First-principles data

crystal & symmetry & case & theory & remark & result & measured \\
\hline
As2 B1 Ga2 Sb1(100) & Imm2 & slab thickness = 5.8 Å & HSEsol+SOC & - & electron affinity χ 4.81 eV & - \\
Ag1 Cu3(110) & P4/mmm & slab thickness = 7.6 Å & HSE03 & - & workfunction 4.20 eV & - \\
ordered Rb₀.₅K₂.₅As(11-20) & P3m1 & slab thickness = 14.4 Å & HSE06 & - & calculated Eg 0.34 eV & - \\
Ge2 Mn3 Sn1 & P6/mmm & - & vdW-DF2 & - & near-Fermi-level density of states (DOS, window half-width ≈ 0.4 eV) 0.662 states/eV per atom; spin polarization around the Fermi energy -5.90 %; largest on-site spin moment 1.998 μ_B & - \\
Tl2SnF2Br2Cl2 & C2/m & - & LDA & doubtful: it includes the strain energy of another functional's geometry & mixing energy relative to Tl₂SnF₂Cl₄ and Tl₂SnF₂Br₄ in the C2/m structure -2.190 meV atom⁻¹ & - \\
Ge2 La2 O1 Y2(100) & I4/mmm & slab thickness = 11.3 Å & HSE06 & - & calculated Eg 0.00 eV & - \\
Al3 As3 Ga1 Sb1(11-20) & P3m1 & slab thickness = 4.1 Å & HISS & doubtful: it includes the strain energy of another functional's geometry & specific surface energy 0.57 J m-2 & - \\
Ca3 Ga2 Sr3 Zn4 & P3m1 & - & AM05 & - & calculated Eg 0.00 eV & - \\
Sc5 Si1 Te5 & P-1 & neutral tellurium monovacancy (VTe) (site 1 of 3), calculated in a cell of 33 atoms & HSE03 & - & near-Fermi-level density of states (DOS, window half-width ≈ 0.4 eV) 0.398 states/eV per atom & - \\
Ni1 Ti2(001) & I4/mmm & slab thickness = 14.4 Å & r²SCAN+rVV10 & - & specific surface energy 2.50 J m-2 & - \\
Cs4 O4 Ru1(100) & I4/m & slab thickness = 8.5 Å & MACE-MPA-0 (machine-learned potential) & not the ground state & specific surface energy 0.22 J m-2 & - \\
Al5 As8 Ga2 In1 & Cm & neutral aluminum monovacancy (VAl) (site 2 of 5), calculated in a cell of 32 atoms & MGGAC & doubtful: the moment doesn't fit the electron count, so bands are partly filled on this k-mesh & cell spin magnetic moment 1.245 μ_B; largest on-site spin moment 0.323 μ_B & - \\
Ag1 Al1 Ba4 Zn2 & Pmm2 & - & r²SCAN & - & near-Fermi-level density of states (DOS, window half-width ≈ 0.4 eV) 0.844 states/eV per atom & - \\
Mo10 Nb3 Ta2 Ti1 & Amm2 & - & MACE-MPA-0 (machine-learned potential) & - & G_VRH 79.53 GPa; Hill Young's modulus EH 217.0 GPa; maximum phonon frequency at Γ (simulation cell) 259.7 cm-1; mixing energy relative to TaNb₂Mo₅ and TaTi₂Mo₅ in the I4/mmm structure -2.946 meV atom⁻¹; νH 0.364; polycrystalline longitudinal elastic wave velocity vl 5.990 km s⁻¹ & - \\
Co1 Ni2(001) & Immm & slab thickness = 14.7 Å & MACE-MPA-0 (machine-learned potential) & - & specific surface energy 2.66 J m-2 & - \\
Ca3SiO & Imma & Ti substituting for Ca (11-fold site), 1 in 18 & HSE06 & doubtful: the moment doesn't fit the electron count, so bands are partly filled on this k-mesh & calculated gap between the highest occupied and lowest unoccupied levels 0.000 eV; cell spin magnetic moment 1.75 μ_B; largest on-site spin moment 1.375 μ_B & - \\
La2 Pt1 Sn2(010) & C2/m & slab thickness = 7.0 Å & rev-vdW-DF2 & doubtful: it includes the strain energy of another functional's geometry & specific surface energy 1.19 J m-2 & - \\
Co1 Te1 & P4/nmm & atomically thin sheet, N = 4 layers & rVV10 & - & cleaving energy 0.65 J m-2 & - \\
monoclinic ZrO2 & P21/c & (110) surface, 7.3 Å film & HISS & - & calculated Eg 6.19 eV & bulk ZrO2 (P21/c): band gap = 5.5 eV \\
Ge1 Ni5 Si1 & P4/mmm & neutral silicon on the germanium site (SiGe), calculated in a cell of 28 atoms & HSE06 & - & near-Fermi-level density of states (DOS, window half-width ≈ 0.4 eV) 0.195 states/eV per atom & - \\
C3 Si1 Ti1 W1(11-20) & P3m1 & slab thickness = 7.9 Å & PBEsol & - & workfunction 4.23 eV & - \\
CuHg2GaTe2S2 & C2 & - & r²SCAN & - & atomic volume 26.4 Å^3/atom & - \\
Cu2 Sn3(0001) & P6₃/mmc & slab thickness = 6.3 Å & PBEsol & - & workfunction 4.08 eV & - \\
C6 Ca1 & P6₃/mmc & - & PET-OMat-S (machine-learned potential) & - & G_VRH 97.16 GPa; Hill Young's modulus EH 238.8 GPa; elastic tensor component C11 678.6 GPa; elastic tensor component C12 122.0 GPa; elastic tensor component C13 44.12 GPa; elastic tensor component C33 91.69 GPa & - \\